DFT results

HSE06+D3 gives rhombohedral CO2 (R-3c, rhombohedral) (at 0.5 GPa) a calculated band gap of 8.4 eV.

r2SCANh gives tetragonal CsNbO3 (P4mm, tetragonal) a calculated min. direct gap of 3.678 eV.

DFT (PBEsol) predicts that orthorhombic NiFe3O6 (Cmmm, orthorhombic) (-4.5% uniaxial strain along [001], other dimensions held) has a total magnetic moment per atom of 0.2 μB/atom.

RPA@PBEsol predicts that tetragonal FeNi3 (I4/mmm, tetragonal) (remark: doubtful: it includes the strain energy of another functional's geometry) has an E_form of -0.1 eV atom⁻¹.

DFT (PBEsol) predicts that tetragonal La2TaPt4Si3 (P-4m2, tetragonal) has a V/N of 19 A^3/atom.

DFT (PBEsol) predicts that orthorhombic Hf4Fe4Cu2Rh2AlIn3 (Fmm2, orthorhombic) (-0.5% biaxial strain in the (001) plane) has a maximum distance from Al to its first-shell neighbors of 2.630 Å and a strain perpendicular to the (001) plane of 0.625 %.

r2SCAN0 predicts that orthorhombic Cu2InBSe4 (Aem2, orthorhombic) has an optical absorption threshold at 10 per micron of 2.843 eV, a R(589 nm) of 27.03 %, a n at 589 nm of 3.160, an extinction coefficient at 589 nm of 0.124, a n at 193 nm of 2.765 and an extinction coefficient at 193 nm of 1.788.

r2SCAN meta-GGA predicts that rhombohedral Cd2HgZn2Te5 (R3m, rhombohedral) (R3m order with 30% unlike pairs) has a V/N of 33 A^3/atom.

r2SCAN meta-GGA gives tetragonal Ti2ZnGa (P4/mmm, tetragonal) (+2.4% biaxial strain in the (001) plane) a strain perpendicular to the (001) plane of -3.144 %.

HSE06+D3 gives 3R-MoS2 (+4.5% shear strain between [11-20] and [0001]) a calculated band gap of 1.6 eV.

B3LYP gives orthorhombic BaNb2O6 (Pmma, orthorhombic) a calculated min. direct gap of 4.204 eV. Measurements on BaNb2O6 (C2221) find a band gap of 3.84 eV (powder, diffuse reflectance).

r2SCAN meta-GGA gives tetragonal Ag8Sn (I4/mmm, tetragonal) a bulk elastic modulus of 97 GPa.

TM gives monoclinic WSn2S4Se2 (C2/m, monoclinic) (remark: doubtful: it includes the strain energy of another functional's geometry) an E_form of -0.4 eV atom⁻¹.

DFT-LDA gives tetragonal BaPd2Sb2 (I4/mmm, tetragonal) (+3.6% uniaxial strain along [100], other dimensions held) a density of electronic states g(E) within roughly 0.2 eV on either side of the Fermi level of 0.412 states/eV per atom, an E_strained − E_unstrained of 12.86 meV per atom and a tension-positive uniaxial stress of 4.583 GPa.

HSE06 hybrid DFT predicts that monoclinic In3GaAl4SbAs7 (Pm, monoclinic) (+3.6% biaxial strain in the (100) plane) has a maximum distance from As to its first-shell neighbors of 2.670 Å and a strain perpendicular to the (100) plane of -2.752 %.

HSE06 hybrid DFT gives orthorhombic MnFeSn (Pnma, orthorhombic) (-3.6% biaxial strain in the (001) plane, other dimensions held) a total magnetic moment per atom of 2.0 μB/atom.

rVV10 predicts that orthorhombic C3H20N4O10 (Fmm2, orthorhombic) has a lowest optical phonon frequency at Γ (imaginary shown as negative) of 62.98 cm^-1.

r2SCAN meta-GGA predicts that tetragonal Rb3OsS4 (I4/mmm, tetragonal) has an E_form of -0.7 eV atom⁻¹.

r2SCAN meta-GGA gives tetragonal HoSb2O4I (P4/mmm, tetragonal) a V/N of 17 A^3/atom.

DFT (PBEsol) gives Li2MnCl4 (I-4) a total magnetic moment per atom of 0.7 μB/atom.

AM05 predicts that rhombohedral CsNa2As (R3m, rhombohedral) has an E_form of -0.4 eV atom⁻¹.

r2SCAN meta-GGA predicts that trigonal Zn6N (P-31m, trigonal) has a density of electronic states g(E) within roughly 0.2 eV on either side of the Fermi level of 0.289 states/eV per atom.

r2SCAN meta-GGA gives orthorhombic TaNb5P6 (Amm2, orthorhombic) a V/N of 16 A^3/atom.

DFT (PBEsol) gives Al4ZrGeS10 (Amm2) (+1% biaxial strain in the (100) plane, other dimensions held) (remark: doubtful) an electron effective mass of 0.39 m0.

RPA@r2SCAN gives tetragonal SrIn2S4 (I422, tetragonal) an E_form of -1.3 eV atom⁻¹.

r2SCAN meta-GGA gives cubic Cs2InBiBr6 (Fm-3m, cubic) (-1% biaxial strain in the (001) plane) a hole effective mass (harmonic mean over directions) of 0.065 m0, an E_strained − E_unstrained of 1.325 meV per atom and a ⟨σ∥⟩ (tension positive) of -0.476 GPa.

EAM (force field) predicts that Ta7Pt6 (R-3m) has a bulk elastic modulus of 179 GPa.

r2SCAN+rVV10 gives 2H-NbS2 (P63/mmc) a calculated band gap of 0.0 eV. As measured, it has a band gap of 0 eV (2H, a metal, no gap).

PET-OMat-S (machine-learned potential) gives rhombohedral CsK2Au3Sb2 (R-3m, rhombohedral) an elastic constant C44 of 10.94 GPa, a VRH Poisson's ratio of 0.281, a polycrystalline longitudinal sound velocity of 1.957 km/s, a polycrystalline shear wave velocity of 1.081 km/s and a Debye temperature derived from elastic moduli of 110.7 K.

vdW-DF predicts that rhombohedral Hf4InGaC2 (R-3m, rhombohedral) has a density of electronic states g(E) within roughly 0.2 eV on either side of the Fermi level of 0.267 states/eV per atom.

DFT (PBEsol) predicts that rhombohedral SrGe2Sb2 (R-3m, rhombohedral) has a V/N of 27 A^3/atom.

r2SCAN meta-GGA gives tetragonal LaCoIn5 (P4/mmm, tetragonal) (+0.75% shear strain between [100] and [001]) a density of electronic states g(E) within roughly 0.2 eV on either side of the Fermi level of 0.369 states/eV per atom, an E_strained − E_unstrained of 0.137 meV per atom and a τ of 0.248 GPa.